At the HSE level, RbCaRhH6 (#216) shows a calculated least direct gap of 4.19 eV.
According to HSE, CaSb2O4 (#12) has a calculated least direct gap of 4.02 eV.
According to HSE, In3TaTe4 (#217) has a calculated least direct gap of 1.48 eV.
Measurements on BiB3O6 (C2) find a band gap of 4.55 eV (single crystal). Measurements on BiB3O6 (C2) find a density of 4.8969 g/cm³ (single crystal). According to HSE, BiB3O6 (Pca21) has a calculated least direct gap of 5.47 eV, a calculated band gap with spin-orbit coupling of 4.36 eV, a density of 6.36 g/cm³ and an energy above competing phases of 10 meV/atom.
As measured, BP (F-43m) has a density of 2.97 g/cm³ (sphalerite, theoretical (X-ray) density). As measured, BP (F-43m) has a smallest direct gap of 4.25 eV (film, photo- and electroreflectance). At the HSE level, c-BP shows a calculated least direct gap of 4.35 eV, a density of 3.00 g/cm³ and an energy above competing phases of -303 meV/atom.
At the HSE level, BaSrSnO4 (#107) shows a calculated least direct gap of 4.85 eV, a calculated band gap with spin-orbit coupling of 4.51 eV, a density of 6.21 g/cm³ and an energy above competing phases of 16 meV/atom.
At the r²SCAN level, N3Br (#6) shows a calculated least direct gap of 2.07 eV.
Measurements on CuGaSe2 (I-42d) find a band gap of 1.6 eV and a density of 5.56 g/cm³ (chalcopyrite). At the HSE level, chalcopyrite CuGaSe2 shows a calculated least direct gap of 1.36 eV, a density of 5.46 g/cm³ and an energy above competing phases of -93 meV/atom.
According to HSE, K2TeSe2 (#59) has a calculated least direct gap of 1.62 eV.
According to HSE, SrGaH5 (#129) has a calculated least direct gap of 1.80 eV.
According to HSE, Bi2HgO4 (C2/m) has a calculated least direct gap of 3.54 eV.
As measured, CaNb2O6 (orthorhombic, Pbcn) has a density of 4.78 g/cm³ (single crystal, X-ray density, X-ray diffraction). According to HSE, CaNb2O6 (#147) has a calculated least direct gap of 5.49 eV, a density of 4.45 g/cm³ and an energy above competing phases of 22 meV/atom.
At the r2SCANh level, AcBiO2Se (#8) shows a calculated least direct gap of 2.81 eV and a density of 8.51 g/cm³.
According to HSE, La2InGaO6 (#14) has a calculated least direct gap of 4.89 eV.
At the HSE level, Ba(SCN)Cl (P21/m) shows a calculated least direct gap of 5.40 eV, a density of 3.20 g/cm³ and an energy above competing phases of 124 meV/atom.
In the lab, In2Te3 (F-43m) shows a smallest direct gap of 1.14 eV (298 K). At the HSE level, In2Te3 (Cc) shows a calculated least direct gap of 1.31 eV.
According to HSE, IClF2 (Pnma) has a calculated least direct gap of 3.19 eV.
According to HSE, SrCuTeF (P21/m) has a calculated least direct gap of 2.55 eV.
According to HSE, Rb2GeI2Br2 (#42) has a calculated least direct gap of 1.73 eV.
According to HSE, CaAgVO4 (#63) has a calculated least direct gap of 3.88 eV.
At the HSE level, MgGa2Br8 (P-1) shows a calculated least direct gap of 4.35 eV.
At the r2SCAN+D4 level, LaThO2(IO4) (Pc) shows a calculated least direct gap of 3.46 eV.
According to HSE, Ba6N3HBr2 (#164) has a calculated least direct gap of 1.97 eV.
According to HSE, Ba2SmTaO6 (I4/m) (remark: 4f levels left out) has a calculated least direct gap of 5.14 eV.
Experiment gives RbGeCl3 (P21/m) an optical gap of 3.9 eV (powder, UV-visible absorption edge). According to HSE, RbGeCl3 (#198) has a calculated least direct gap of 4.69 eV.
At the HSE level, BiSbSe2I2 (#11) shows a calculated least direct gap of 2.02 eV.
At the HSE level, Sm3NbO7 (Ama2) (remark: 4f levels left out) shows a calculated least direct gap of 4.67 eV.
At the HSE level, K2VO2F3 (Pnma) shows a calculated least direct gap of 4.79 eV.
At the r²SCAN level, CaBi2O4 (#139) shows a calculated least direct gap of 1.16 eV.
According to HSE, Na2CaTiO4 (#121) has a calculated least direct gap of 5.41 eV.
At the HSE level, KPd2O3 (#166) shows a calculated least direct gap of 2.11 eV.
At the HSE level, ScCN2H(CN2) (#8) shows a calculated least direct gap of 4.29 eV.